Computed values

crystal & symmetry & system & method & average volume per atom [Å³/atom] & lab value \\
\hline
Al₂H₃F₃ & #1 & - & r²SCAN & 10 & - \\
ThSi2N2 & P-3m1 & - & r²SCAN & 17 & - \\
NbICl & #216 & - & HSE06+D3 & 23 & - \\
Ra₃NaSbO₆ & #15 & - & r²SCAN & 19 & - \\
CuZnTe2 & P3m1 & - & PBE & 28 & - \\
RhMnSr₂Si₂ & #115 & - & r²SCAN & 25 & - \\
Ga₂NiLu & #63 & - & r²SCAN & 16 & - \\
Sr₂CN₂Cl₂ & #12 & - & r²SCAN & 21 & volume 20.98 Å³/atom (diffraction) \\
Ba2DyCu3O6 & P4/mmm & - & r²SCAN & 15 & - \\
Pd₂Ca₅ & #15 & - & r²SCAN & 30 & - \\
FeCo₂Si & #225 & - & r²SCAN & 11 & - \\
KSc2F7 & C2/m & - & r²SCAN+rVV10 & 14 & - \\
D022-Al₃Sc & #139 & treated as non-magnetic & r²SCAN & 18 & - \\
IrYI & #12 & - & r²SCAN+rVV10 & 28 & - \\
AlLi₃Se₃ & #6 & - & r²SCAN & 21 & - \\
CaLiH₃ & #167 & - & r²SCAN & 10 & - \\
WRaS₄ & #82 & - & r²SCAN+rVV10 & 27 & - \\
Ir₂VMg & #225 & - & PBEsol & 14 & - \\
W₂Ba₅O₁₁ & #12 & - & r²SCAN+rVV10 & 16 & - \\
TiPrGe & #129 & - & r²SCAN & 23 & volume 22.24 Å³/atom (diffraction) \\
cubic double perovskite TaScBa₂O₆ & - & - & r²SCAN & 14 & - \\
Pd₂BaSi & #63 & - & r²SCAN & 22 & - \\
YNaTe₂ & #166 & - & r²SCAN+rVV10 & 31 & - \\
CdSO₄ & #63 & - & r²SCAN & 13 & CdSO4 (Pmn21): volume 12.12 Å³/atom (diffraction) \\
NbO2I & Pnma & - & r²SCAN+rVV10 & 19 & - \\
BaScPt2 & P21/m & - & r²SCAN & 24 & - \\
CdPd₂Y₂ & #127 & - & r²SCAN & 22 & - \\
ZrHf₂TlS₆ & #8 & - & r²SCAN & 27 & - \\
Rh2Pb3 & P-3m1 & - & r²SCAN+rVV10 & 22 & - \\
GdNiAl4 & Cmcm & - & r²SCAN & 17 & - \\
Hg2Ta2O7 & Fd-3m & - & r²SCAN & 13 & - \\
Pt₂IrCa₃Sr₃ & #189 & - & r²SCAN & 28 & - \\